| Compound | Symmetry | Case | Method | Remark | Result | lab value |
|---|---|---|---|---|---|---|
| bare (0001)-oriented ruthenium surface | - | surface Ru atom (bonded to H and 9 Ru, and to S of the adsorbate; 0.1 Å above the adsorbate-free surface's top heavy atom; one of 2 alike) beside reacted H2S (split into S (on Ru) and 2 × H (on Ru)), at a coverage of 0.99/nm² | r²SCAN ΔSCF on r²SCAN+rVV10 geometries | other products may be lower | Fermi-referenced Ru 3d5/2 XPS binding energy calibrated to a single measured peak 279.79 eV; EB(Ru 3d5/2) − EB(substrate Ru 3d5/2) -0.20 eV; Ru 3d5/2 initial-state shift vs. the substrate line -0.17 eV; final-state term of ΔEB(Ru 3d5/2) relative to the substrate peak -0.03 eV | - |
| zinc-blende GeSi | F-43m | N on Ge's site | hybrid DFT (HSE06) | this method missed its lab check | lowest stable charge state q -1 e | - |
| Si(100)-(2×1) with one OH and one H on each dimer (OH all on the same side of the row) and adsorbed HBr | - | coverage 0.85 per nm², reacted: split into Br (unbound) and H (on O), 1 Br-H bond opened | rev-vdW-DF2//r²SCAN+rVV10 | not checked against measurements; other products may be lower | ΔE_ads, reactive, from the gas phase (exothermic < 0) -0.50 eV | - |
| F on O's site in amorphous In-Zn oxide (In:Zn = 1:1) | - | at an O site originally bonded to Zn at 1.93 Å, In at 2.11 Å, In at 2.13 Å, In at 2.62 Å, Fermi level at the conduction band minimum, against ½F2 and ½O2 | DFT (r2SCAN) | a learned potential made the glass; not checked against measurements; one site in one model; in a larger cell the conduction band may take its electrons | defect formation energy, q = -1 1.86 eV | - |
| a free-standing (101) film of 6 cation layers cut from rutile (P42/mnm) TiO2 | - | 2×1 cell, with 5 HF taken up on each face per 50 Å² cell | LDA on r²SCAN+rVV10 geometries | not checked against measurements | surface energy σ (mean of both faces, relative to the crystal and free HF at 0 K) -1.39 J/m²; binding energy per adsorbed HF relative to the pristine film (negative for favorable binding) -1.715 eV | - |
| a-InGaZnO (In:Ga:Zn = 3:1:2) | - | In atom (bonded to 6 O; 2.64 Å from the defect) at interstitial H (charge -1; as a hydroxyl; nearest metals Zn at 2.3 Å, Zn at 2.5 Å, In at 2.6 Å, In at 2.6 Å and In at 2.9 Å) | DFT (r2SCAN) | such values missed their lab check, which had only other elements; a learned potential made the glass; it may ionize in a larger cell; metals trap two of the electrons, and in HSE06 such forms are almost never as stable as charge +1 | nuclear quadrupole interaction constant C_Q(¹¹⁵In) 133 MHz; η (EFG) 0.18 | - |
| the gas-phase reaction SiMe3(NEt2) + NH3 → SiMe3(NH2) + HNEt2 | - | - | PBE0-D3(BJ) | - | modulus of the imaginary harmonic frequency of the transition structure 1021 cm-1; breaking N-H bond length in the transition state 1.383 angstrom; breaking Si-N bond length in the transition state 1.921 angstrom; forming N-H bond length in the transition state 1.194 angstrom; forming Si-N bond length in the transition state 2.119 angstrom | - |
| gaseous RuH(PF3)3 | - | name: hydridotris(trifluorophosphine)ruthenium | binary-encounter-Bethe (BEB) theory on Hartree-Fock orbitals with an ωB97M-V threshold | not checked against measurements; Hartree-Fock's electronic state may differ from DFT's | 10 eV total electron ionisation (EI) cross-section 0.146 Å²; 12 eV total electron ionisation (EI) cross-section 0.354 Å²; 15 eV total electron ionisation (EI) cross-section 1.30 Å²; 20 eV total electron ionisation (EI) cross-section 3.34 Å²; 30 eV total electron ionisation (EI) cross-section 9.04 Å²; 50 eV total electron ionisation (EI) cross-section 15.5 Å² | - |
| vacancy-compensated Sc-doped Hf₀.₅Zr₀.₅O₂ in the antipolar Pbca structure, 6.25% Sc on cation sites, 1.56% V_O on O sites | - | unstressed, disorder represented by a single Hf₁₅Zr₁₅Sc₂O₆₃ quasirandom cell | HSE06 on r²SCAN+rVV10 geometries | not checked against measurements | theoretical band-gap energy (counting any defect levels) 5.12 eV | - |
| low-density amorphous InGaZnO₄ (4.75 g/cm³) | - | In atom (bonded to 5 O at 2.03 to 2.31 Å), quenched, defect-free, sample ID 7 | HSE06 on r²SCAN geometries | such values missed their lab check, which had only other elements; a learned potential made the glass | nuclear quadrupole interaction constant C_Q(¹¹⁵In) -434 MHz | - |
| TiSi₂ | Cmcm | F incorporated on the Ti sublattice | DFT (r2SCAN) | a host atom left its site as it relaxed | relaxation volume V_rel calculated with a supercell of 216 lattice sites 2.2 Å^3; shortest defect–Si distance 1.72 angstrom; off-center displacement of the F defect atom 0.20 angstrom; QTAIM charge of the F defect atom -0.97 e | - |
| gaseous Hf(NHMe)(OMe)3⁻ | - | doublet, anion of: trimethoxo(methylamido)hafnium | ωB97X-D3(BJ) | the ion is at best metastable | minimum spin population on one MeO ligand (Hirshfeld) 0.03; maximum Hirshfeld spin population on a single methoxide ligand 0.11 | - |
| SnF₄ (001) surface | - | reaction Sn* + F* + SiI4(g) → SnI* + SiFI3(g) at a top Sn atom (originally bonded to 6 F), 1.65 nm² supercell | HSE06-D3(BJ)//r²SCAN+rVV10 | not checked against measurements | ΔE of ligand uptake -1.22 eV | - |
| gas-phase dissociative ionization e⁻ + GaH3(OMe2) → GaH3⁺ (as loosely held pieces) + Me2O + 2 e⁻ | - | - | B2GP-PLYP-D3(BJ)//ωB97X-D3(BJ) | not checked against measurements | thermochemical threshold Eth(0 K) 10.81 eV | - |
| Sc-doped wurtzite ZnO with Sc on 4.17% of cation sites and charge-compensating vacancies on 2.08% of cation sites | - | zero pressure, single Zn₄₅Sc₂O₄₈ SQS realization, lowest switching path found with all atoms free to move independently, 48 f.u. | HSE06 on r²SCAN+rVV10 geometries | not checked against measurements | polarization switching barrier 40.5 meV per formula unit | - |
| 4-layer MoS₂ slab with stacking order AbA BcB CaC AbA | - | bottom-up stacking notation, uppercase anions, clamped-ion calculation with symmetric dual-gate doping and 300 K carriers | rev-vdW-DF2 with spin-orbit coupling | not checked against measurements | layer-resolved hole fraction (layer 3 from the bottom, nh = 1×10¹³ cm⁻²) 0.46; layer-resolved hole fraction (layer 4 from the bottom, nh = 1×10¹³ cm⁻²) 0.21; layer-resolved hole fraction (layer 1 from the bottom, nh = 0.3×10¹³ cm⁻²) 0.04; layer-resolved hole fraction (layer 2 from the bottom, nh = 0.3×10¹³ cm⁻²) 0.26; layer-resolved hole fraction (layer 3 from the bottom, nh = 0.3×10¹³ cm⁻²) 0.49; layer-resolved hole fraction (layer 4 from the bottom, nh = 0.3×10¹³ cm⁻²) 0.20 | - |
| one W atom on free-standing graphene with a divacancy whose 4 rim atoms are replaced by N and O in turn | - | - | r²SCAN+rVV10 | not checked against measurements; assumes that the spin changes freely; leaving the opening costs more; a lower state that displaces an atom of the sheet isn't counted | activation energy for penetration of the sheet from its lowest-energy site 2.69 eV | - |
| LuNi₂Ge₂ | I4/mmm | - | DFT-PBEsol | not checked against measurements | electron-phonon mass enhancement parameter λ 0.479; λtr (∥ a) 0.563; c-axis transport electron–phonon coupling constant 0.506; ωln (log-averaged phonon frequency) 12.0 meV | - |
| gaseous TaCl4Br | - | - | PBE0-D3(BJ) | - | shortest Ta–Cl bond distance between the central atom and a ligand 2.265 angstrom; r_max(Ta–Cl), central atom to ligand 2.313 angstrom; R(Ta-Br), central atom-ligand 2.416 angstrom; q(Ta) of the central atom, IAO 1.25 e; Bader partial charge on the Ta centre 2.55 e | - |
| Ruddlesden–Popper (RP) compound Sr₄Ti₃O₁₀ | - | (001) film at -0.5% biaxial strain, space group Cmce | r²SCAN+rVV10 | not checked against measurements | effective coordination number of Ti 6; max. Ti displacement from ideal site 0.05 angstrom; max. O displacement from ideal site 0.13 angstrom | - |
| gas-phase dissociative ionization e⁻ + Se(NMe2) → Se + NMe2⁺ + 2 e⁻ | - | - | CCSD(T)//ωB97X-D3(BJ) | not checked against measurements; a ground state's spin is unsure; the ion is taken intact, though it has a lower isomer | thermochemical threshold Eth(0 K) 11.39 eV | - |
| amorphous SiO₂ with 4.1 OH/nm² | - | band of the bend of OH bonded to Si (mixed with the Si-O stretch of OH bonded to Si; motion of the slab's own bonds; the higher in wavenumber of 2 such; one mode per cell) at the reacting site before the step O-H* + Si2Cl6 → O-Si(SiCl3)Cl2* + HCl (SiCl3 = trichlorosilyl), 1.5 nm² surface cell | rev-vdW-DF2 | not checked against measurements; one small patch, and a learned potential made the glass; less sure, as it couples to atoms that were held | infrared intensity per cell for polarization perpendicular to the surface 87 km/mol | - |
| RhZn | Pm3̄m | - | DFT-PBEsol | - | unit-cell parameter a 2.9734 angstrom | a = 3.009 Å (X-ray diffraction) |
| Mg dopant on the Al sublattice at the (213̄0)-plane 180° domain wall in wurtzite AlN | - | wall: IDB*, kink spacing: 2½ cells, step: motion of these kinks, biaxial strain normal to polar axis: +2%, defect charge: -1, wall area per defect: 82 Å² | r²SCAN on r²SCAN+rVV10 geometries | not checked against measurements; uncorrected for its images' field, which can attract the wall | migration barrier for the domain-wall step through the defect, easier direction 0.723 eV; energy barrier for the DW to step through the point defect, hard direction of motion 0.728 eV; overall activation energy for the domain wall to cross the defect, easier direction 0.937 eV; Ea for domain-wall motion past the defect (overall, hard direction) 1.008 eV | - |
| periclase (MgO) | - | Cu incorporated on the Mg sublattice, in the q = -1 charge state | DFT-PBEsol | - | d(Cu–O) for the 6 closest O atoms 2.21 angstrom; stretching force constant between copper and each of its 6 nearest oxygen atoms 1.0 eV/Å² | - |
| a free-standing (10-10) film of 6 cation layers cut from wurtzite (P63mc) AlN | - | 2×1 cell, with 3 H2O taken up on each face per 31 Å² cell | r²SCAN on r²SCAN+rVV10 geometries | not checked against measurements; some molecules are loosely bound and turn easily; sensitive to the arrangement of H | magnitude of the vacuum-level offset between the two faces 0.00 eV | - |
| the gas-phase dissociative ionization e⁻ + PCl2(NHMe) → PCl(NHMe)⁺ + Cl + 2 e⁻ | - | - | PBE0-D3(BJ)//ωB97X-D3(BJ) | not checked against measurements | thermochemical threshold Eth(0 K) 10.44 eV | - |
| clean (010) face of orthorhombic NiSi (Pnma, shortest axis b) | - | surface Ni atom (bonded to 5 Si, and to Hf of the adsorbate; 0.2 Å below the adsorbate-free surface's top heavy atom) beside intact adsorbed HfCl4, at a coverage of 0.89/nm² | RPBE ΔSCF on r²SCAN+rVV10 geometries | its lab check passed, but had no case like this; the thin slab distorts; the surface is metastable, as it has a lower form; its calibration, in a metal, may not carry over | Fermi-referenced Ni 2p3/2 XPS binding energy calibrated to a single measured peak 853.78 eV | - |
| TiB₂ | P6/mmm | Al incorporated on the B sublattice, chemical potentials bounded by the elemental phases or spontaneous vacancy formation, competing compounds not considered | RPBE on r²SCAN geometries | not checked against measurements; may not be converged with the cell's size | heat of solution of bulk aluminum at the Ti-rich limit 2.97 eV; heat of solution of bulk aluminum at the B-rich limit 4.52 eV | - |
| the reaction ScCp2Cl* → Sc(cyclo[CCHCHCHCH])CpCl* + H* on Al/Sc-terminated Al3Sc(111) | - | - | RPBE//rev-vdW-DF2 | - | intrinsic activation energy of the surface step, from the adsorbed reactant 1.12 eV; ETS relative to the gas-phase reactant 0.96 eV | - |
| the hcp Ru(0001) / about 20 Å of melt-quenched TaN / hcp Ru(0001) junction | - | the lowest in energy of 3 small samples, listed from the bottom up, close-packed rows parallel | PBEsol + Landauer transport | the same calculation in r2SCAN missed its lab check on sharp joins of pure metals; a learned potential made the glass | ASR (area-specific resistance) 6.38 fΩ m²; mean electron reflection probability 91.5 %; G/A (Landauer) 0.1433 ×10¹⁵ S/m² | - |
| Hf(MeCp)2Me(OMe) adsorbed on bare W(110) | - | undissociated, 0.67 molecules/nm² | r²SCAN+rVV10 | partly dissociated, with a bond stretched by over 18%; at best metastable, as a reacted form is lower in r2SCAN+rVV10 | Q_Bader(adsorbate), net -0.55 e; change in work function on adsorption (ΔΦ) -1.72 eV | - |